Computed values

[v2-sregTM] MoV (110) (Fd-3m), 4.3 Å film: work function = 4.67 eV
[PBEsol] Pd5Zn (P-62m), (10-10) surface, 8.2 Å film: work function = 4.79 eV
[HSE06] CuIn2Ni2 (11-20) (P3m1), 6.3 Å film: work function = 4.43 eV
[HSE06] Cu2MoTi3 (110) (P4/mmm), 4.4 Å film: work function = 4.36 eV
[TM] NbRh (101) (P4/mmm), 9.1 Å film: work function = 4.64 eV
[vdW-DF2] LuPtSn (10-10) (P-62m), 19.1 Å film: work function = 4.02 eV
[HISS] Y2PdAg (P4/mmm), (110) surface, 9.9 Å film: work function = 3.13 eV
[r2SCAN+SOC] SbSc5Se5 (100) (C2/m), 11.5 Å film: work function = 3.79 eV
[r2SCAN+SOC] L12 Ir3Ta (311), 7.0 Å film: work function = 4.73 eV
[HISS] CoCu3 (010) (C2/m), 7.4 Å film: work function = 4.24 eV
[LDA] 2H-vanadium diselenide (P6_3/mmc), nanosheet, 3 layers (remark: doubtful): work function = 5.78 eV; vs experiment: VSe2 (P-3m1): work function = 5 eV (film, 1 layer, 300 K, synchrotron photoemission)
[BLYP] ordered PdGe0.5Si0.5 (100) (P2_1), 9.8 Å film: work function = 4.10 eV
[BEEF-vdW] Cu4Pt3 (100) (I4/mmm), 4.1 Å film: work function = 5.07 eV
[PBEsol] CuLa2Mg4Pt (010) (Amm2), 8.7 Å film: work function = 3.29 eV
[HSE06] V3C2 (Cmcm), (010) surface, 13.9 Å film: work function = 4.71 eV
[HSE06] Hf2AlC MAX phase (P63/mmc), (10-10) surface, 5.6 Å film: work function = 4.34 eV
[vdW-DF2] Nb5Ru6Pd (Immm), (001) surface, 19.1 Å film: work function = 4.83 eV
[HSE06] ordered CoIn0.2Al0.8 (110) (P4/mmm), 6.0 Å film: work function = 4.57 eV
[GAM] LaCuIn3 (I4mm), (100) surface, 6.8 Å film: work function = 3.67 eV
[PBEsol] TaB2 (tantalum diboride) (I4_1/amd), (100) surface, 6.4 Å film: work function = 5.25 eV; vs experiment: TaB2 (P6/mmm): work function = 4.06 eV (extrapolated to 0 K from linear high-temperature dependence)
[HSE06] Al3Ga2IrSc3 (10-10) (P-62m), 23.0 Å film: work function = 3.68 eV
[HSEsol] AlCuTi (11-20) (P-6m2), 6.3 Å film: work function = 4.48 eV
[r2SCAN+SOC] La4PdRh (101) (P4/mcc), 7.1 Å film: work function = 2.74 eV
[BEEF-vdW] OSn2Ti6 (111) (Fm-3m), 14.3 Å film: work function = 4.39 eV
[HISS] Mo2TaW (010) (Imm2), 6.7 Å film: work function = 4.83 eV
[r2SCAN+SOC] PPd3Pt (110) (C2/m), 10.6 Å film: work function = 4.70 eV
[HSE06] BaGa5, (10-10) surface slab, about 8 Å thick: work function = 4.03 eV
[PBEsol] Ru2Si2Zr (100) (I4/mmm), 4.1 Å film: work function = 4.78 eV
[optPBE-vdW] Ca2Mg6Y (11-20) (P6/mmm), 13.6 Å film: work function = 3.70 eV
[rev-vdW-DF2] VTe2 (R3m), sheet, 2 layers: work function = 5.18 eV; vs experiment: VTe2 (P-3m1): work function = 4.7 eV (film, 1 layer, (001) face, 300 K, synchrotron photoemission)
[HSE06] Ag5Al, (11-20) surface slab, about 9 Å thick ({110} on the underlying cubic axes): work function = 4.16 eV
[PBEsol] Mo2Zn, (10-10) surface slab, about 12 Å thick ({211} on the underlying cubic axes), with W for the outermost Mo: work function = 4.19 eV